DFT results

1. HgGa2SiAs4 [I-42m], (102) surface: DFT (r2SCAN) surface energy per unit area 0.62 J m⁻²
2. MgBeO2 [I-42d]: r2SCAN+rVV10 mass density 3.02 g/cm^3, ΔE vs. competing phases 159 meV per atom, cohesive energy 5.72 eV/atom
3. BeCrP2O7 [P21]: r2SCAN+U (remark: the magnetic order is undecided) maximum local magnetic moment 3.10 μB, magnetisation μ0M 0.36 T, energy by which FM order is favored over the best competing order 0.0 meV per magnetic atom
4. MgHf3S6 [C2/m]: r2SCAN+rVV10 plasma frequency ωp along a 2.72 eV, ωp,b 4.11 eV, ħω_p,c 3.42 eV, ωp (maximum over directions) 4.11 eV
5. ordered Hf0.5Zr0.5N [R-3m], compare: structure: RPBE GGA-RPBE energy gap 0.00 eV
6. Po5Te4I [C2/m], (100) surface: r2SCAN+rVV10 surface energy per unit area 0.24 J m⁻²
7. Pb2Ce2N2Se3 [R-3m]: hybrid DFT (HSE06) calculated Eg (direct) 1.12 eV
8. Lu2Cu3FeO6 [C2/m], temperature: 300, grain: 50: Boltzmann equation in the hybrid HSE06 mean relative phonon linewidth at room temperature (BTE, HSE06) 2.15 %, coherence fraction κC/κL at room temperature (HSE06, BTE) 2.04 %
9. YTiSi [P4/nmm]: r2SCAN+rVV10, from the Fermi surface ⟨ħω_p⟩ 2.86 eV
10. Sc15W8Ru24N12 [P-3]: DFT (r2SCAN) ΔHf -0.91 eV/atom
11. Y4GaN3 [P63/mmc]: Meep, on r2SCAN wire-grid polarizer extinction ratio at 365 nm 11.5 dB, transmission of the wire grid at 365 nm 69 %
12. Sc2Zr [Cmcm]: DFT (r2SCAN) root-mean-square Fermi speed ⟨v_F²⟩^(1/2) 2.46 10⁵ m/s, plasma frequency ωp along a 2.08 eV, ωp,b 2.62 eV, ħω_p,c 3.53 eV
13. NiWO(PO4)2 [Pnma]: r2SCAN+U calculated Eg (direct) 2.36 eV
14. Ag3Au3Ta2Te8 [R3m], temperature: 300, bands: hse06, carriers: holes, doping: 19: phonons at Γ and the response to a field (r2SCAN+rVV10) AMSET input static dielectric constant ε0 8.7, effective polar optical phonon energy 11 meV
15. BaNbO3 [P63/mmc]: DFT (r2SCAN) absolute reflectance anisotropy between polarizations at 633 nm 23 points, ⟨ε2^inter⟩ (λ = 800–2500 nm) 11.4, volume-normalized absorption cross-section of a small spherical particle in water, averaged over λ = 700–1350 nm 20.3 μm² per μm³, volume-normalized absorption cross-section of a small spherical particle in water, averaged over λ = 400–700 nm 10.7 μm² per μm³
16. TaMo [Cmmm], (131) surface plane: DFT (r2SCAN) E_vac − EF 4.66 eV
17. ReAl2Si [P42/mnm], temperature: 300: hybrid DFT (HSE06) lattice thermal conductivity (LTC) along the highest-LTC direction, HSE06-BTE, 300 K 15.41 W m⁻¹ K⁻¹, average isotopically pure lattice thermal conductivity at room temperature (BTE, HSE06) 14.49 W m⁻¹ K⁻¹, relative weight of the four-phonon channel in the scattering of phonons that carry heat, from HSE06-based Boltzmann transport at room temperature 3.3 %, phonon mean-free-path at a normalised accumulated thermal conductivity of 0.5 at room temperature (Peierls–Boltzmann equation, HSE06) 91.9 nm, lattice thermal conductivity along the a axis at room temperature from the Boltzmann transport equation with HSE06 15.41 W m⁻¹ K⁻¹, lattice thermal conductivity along the b axis at room temperature from the Boltzmann transport equation with HSE06 15.41 W m⁻¹ K⁻¹
18. CaAlSiO3N [Pnma]: DFT (r2SCAN) calculated band gap 3.96 eV
19. ZnB3As3Se [R3m], temperature: 300: Boltzmann equation in r2SCAN κl,avg (300 K, phonon BTE, r2SCAN) 21.52 W m⁻¹ K⁻¹, minimum over directions of the r2SCAN lattice thermal conductivity (LTC) at room temperature 18.4 W m⁻¹ K⁻¹, κL anisotropy (max/min) at room temperature from the r²SCAN phonon BTE 1.52, mean phonon Γ/ω at room temperature (r2SCAN BTE) 0.70 %, Wigner coherence term as a fraction of the total lattice thermal conductivity at room temperature (r2SCAN, Boltzmann transport) 0.65 %
20. chalcopyrite MgGeSb2: r2SCAN+rVV10 elastic shear modulus 20 GPa, Young's modulus 53 GPa
21. ZnMnS2 [I-42d]: hybrid DFT (HSE06) magnetic moment 0.00 μB/atom
22. TiNb6Al [R-3m]: DFT-PBEsol bulk modulus B0 167 GPa
23. K2Fe(SeO3)2 [R-3m]: r2SCAN+U magnetic moment 0.00 μB/atom
24. Mg2Ti3O8 [P4332]: PBE0 calculated Eg (direct) 6.10 eV, mass density 3.57 g/cm^3, ΔE vs. competing phases 31 meV per atom
25. FeBe2Si3 [I4cm], (112) surface plane, spin-restricted: DFT (r2SCAN) surface energy per unit area 1.66 J m⁻²
26. Mo2O [I41/amd], (105) surface plane: DFT (r2SCAN) E_vac − EF 3.76 eV
27. spinel AgIn5S8, temperature: 300: DFT (r2SCAN) r2SCAN Boltzmann-transport lattice thermal conductivity κl along the best-conducting direction at room temperature 2.29 W m⁻¹ K⁻¹, directionally averaged lattice thermal conductivity κl at room temperature for a monoisotopic composition (Peierls–Boltzmann equation, r2SCAN) 2.29 W m⁻¹ K⁻¹, τ_4ph⁻¹/τ_tot⁻¹ for heat-carrying modes (r2SCAN-BTE, T = 300 K) 9.4 %, mean free path above which phonons carry half of the heat at room temperature (Boltzmann transport, r²SCAN) 56.7 nm, κL along a at room temperature (BTE, r2SCAN) 2.29 W m⁻¹ K⁻¹, lattice thermal cond. κ_latt ∥ b (T = 300 K, r2SCAN, Boltzmann eq.) 2.29 W m⁻¹ K⁻¹; vs experiment: AgIn5S8 (alloy, Fd-3m): thermal conductivity 2.6 W/(m K) (300 K, absolute steady-state method)
28. Fe2IrH6 [R-3m]: DFT (r2SCAN) (remark: the magnetic order is undecided) magnetic moment 0.78 μB/atom
29. orthorhombic NiGe, (001) surface plane, spin-restricted: DFT (r2SCAN) surface energy per unit area 1.46 J m⁻²
30. NdTiTaO6 [Pna21]: DFT (r2SCAN) bulk modulus B0 188 GPa
31. TiW6Re3 [P4/mmm]: DFT (r2SCAN) magnetic moment 0.00 μB/atom
32. AlSb [F-43m], gap: HSE06, wavelength: 775, thickness: 500: r2SCAN with independent particles and HSE06's gap, at 775 nm sub-direct-gap refractive index n(775 nm) 3.35, birefringence at 775 nm (if below the direct band gap) 0.000